DFT results

rock-salt LiCl (space group Fm-3m) (at 3 GPa) was studied in GW (G0W0 from LDA), where its theoretical smallest direct gap equals 9.502 eV. Experiment gives LiCl (NaCl structure, Fm-3m) at ambient pressure a band gap of 9.4 eV.
CdI₂ (cadmium iodide) (space group P4₂/nmc, No. 137) was studied in LDA (VWN) (remark: doubtful), where its hole mass (harmonic mean over directions) equals 0.654 m_e.
Ni₂InSn (space group Fm-3m, No. 225) was studied in PBEsol, where its volume equals 15.1 Å³/atom.
Hf2Mo2CN3 (space group P-6m2) (+1.5% uniaxial strain along [11-20]) was studied in PBEsol, where its mean transverse strain equals -0.337 %.
NaLiNb₂O₆ (space group R3, No. 146) ((0001) in-plane biaxial strain of +3.6%, no out-of-plane cell relaxation) was studied in PBEsol (remark: doubtful), where its electron effective mass equals 1.28 m_e.
C40 chromium disilicide (space group P6₂22, No. 180) was studied in optB88-vdW (remark: without LO-TO splitting), where its highest zone-center phonon equals 452 cm-1. Experiment gives it a highest zone-centre phonon of 456 cm⁻¹ (the highest Raman-active mode, at 295 K, by Raman spectroscopy, on a single crystal).
Within PBEsol, PbGe₃Se₄ (space group Cm, No. 8) (-1% (010) biaxial strain) is found to have a volume of 23.3 Å³/atom.
Within PBEsol, Sc₃Co₂Si₃ (space group Cmcm, No. 63) is found to have a lattice constant a of 3.892 Å, a lattice constant b of 9.844 Å, a lattice constant c of 12.69 Å, a density of 4.603 g/cm³, a mean distance to the nearest neighbour of 2.449 Å and a shortest distance from Si to its first shell of neighbours of 2.255 Å.
zinc-blende ZnTe was studied in PBE+D3(BJ), where its bulk modulus equals 49 GPa. When ZnTe (F-43m) is measured, the bulk modulus is 51 GPa (zincblende).
Within EAM (force field), Fe₃CoPd₄Ni₄ (space group Pmm2, No. 25) (-0.8% (001) biaxial strain) is found to have a volume of 12.6 Å³/atom.
Hf2TiO6 (space group Immm) was studied in MACE-MPA-0 (machine-learned potential), where its volume equals 10.4 Å³/atom.
Al₄PN₃ (space group P-43m, No. 215) was studied in r2SCAN, where its volume equals 12.6 Å³/atom.
Within r2SCAN, Zr₃HfO₈ (space group Pmm2, No. 25) (under uniaxial strain of +3% in the [001] direction) is found to have a theoretical smallest direct gap of 4.840 eV.
Fe4Ni (space group I4/mmm) was studied in PBEsol, where its density of states within about 0.2 eV of the Fermi level equals 0.815 states/eV per atom, its spin polarisation near the Fermi level equals -20.07 % and its largest spin moment on one atom equals 2.490 μB.
hexagonal tungsten mononitride (space group P-6m2, No. 187) was studied in r2SCAN+rVV10, where its bulk modulus equals 422 GPa. Experiment gives it a bulk modulus of 383 GPa.
Within PBE, W₂MoO₉ (space group Cmmm, No. 65) is found to have a shear modulus (Hill average) of 109.1 GPa, a Young's modulus (Hill average) of 270.0 GPa, a Poisson's ratio (Hill average) of 0.237, a longitudinal speed of sound in a polycrystal of 7.601 km/s and a transverse speed of sound in a polycrystal of 4.463 km/s.
Within PBEsol, Ga5P2As3 (space group R3m) is found to have a hole mass (harmonic mean over directions) of 0.126 m_e.
Within LDA, Au4Cu5Sn3 (space group P3m1) is found to have a density of states within about 0.4 eV of the Fermi level of 0.254 states/eV per atom.
Within PBE0@PBE, CsRbClI (space group P4mm, No. 99) (-2.4% (001) biaxial strain) is found to have a theoretical smallest direct gap of 5.910 eV.
Ta₂WCN₂ (space group Amm2, No. 38) (+0.8% (100) biaxial strain) was studied in PBEsol, where its longest distance from N to its first shell of neighbours equals 2.226 Å and its strain normal to the (100) plane equals -0.286 %.
Zn₂GaAl₃O₈ (space group R-3m, No. 166) was studied in PBEsol, where its volume equals 9.7 Å³/atom.
An atomically thin sheet of Sb₄S₃SeTe₂ (uniaxially strained in-plane by +2.4%, normal to a shortest lattice vector, remaining dimensions unchanged) was studied in LDA (remark: doubtful), where its ionization potential equals 5.41 eV.
ZrTiSi₂ (space group Pmn2₁, No. 31) (under uniaxial strain of -3% in the [001] direction, other dimensions fixed) was studied in PET-MAD-S 1.6 (machine-learned potential), where its energy relative to the unstrained cell equals 13.74 meV/atom and its uniaxial stress, positive in tension equals -9.224 GPa.
Within PBEsol, InAuS₃ (space group Cc, No. 9) (-1.5% (001) biaxial strain) is found to have a volume of 22.6 Å³/atom.